First-principles data

Formula & Symmetry & Method & Remark & Heat of formation [eV per atom] & lab value \\
\hline
B7N5P2 & I-4m2 & PET-OMat-S+D3(BJ) (machine-learned potential) & - & -0.7 & - \\
K2AgAuTe2 & P-6m2 & optB88-vdW & - & -0.7 & - \\
Sr2NiCuSb2 & P-6m2 & r²SCAN & - & -0.8 & - \\
Lu2Mg & P6_3/mmc & optB88-vdW & doubtful: it includes the strain energy of another functional's geometry & 0.0 & - \\
YPt & P6_3/mmc & HSE & - & -1.4 & YPt (Pnma): formation enthalpy = -208 kJ/mol, or -1.078 eV/atom (powder, direct synthesis calorimetry at 1473 K) \\
Hf2ZrSSe5 & P3m1 & rVV10 & - & -1.4 & - \\
NaBaAs & F-43m & PET-OMat-S (machine-learned potential) & - & -0.8 & - \\
BSi2As & I-42d & vdW-DF2 & - & 0.0 & - \\
Al4NP2As & Pmm2 & r2SCAN+D3(BJ)-ATM & doubtful: it includes the strain energy of another functional's geometry & -0.7 & - \\
ilmenite-type zinc metastannate & - & HSE & doubtful: it includes the strain energy of another functional's geometry & -1.6 & - \\
TiPt2Al & Fm-3m & optB88-vdW & - & -0.9 & - \\
Nb2MoNi & P4/mmm & HSE & doubtful: it includes the strain energy of another functional's geometry & -0.1 & - \\
Ga2AlP2As & P-3m1 & PET-OMAD-S (machine-learned potential) & - & -0.2 & - \\
In2Sc2AlN5 & R3m & PET-OMat-S (machine-learned potential) & - & -0.9 & - \\
Ru3Ni3Ge2Si & P-62m & r²SCAN & - & -0.3 & - \\
In2GaAl3As6 & P31m & GGA-PBEsol & - & -0.3 & - \\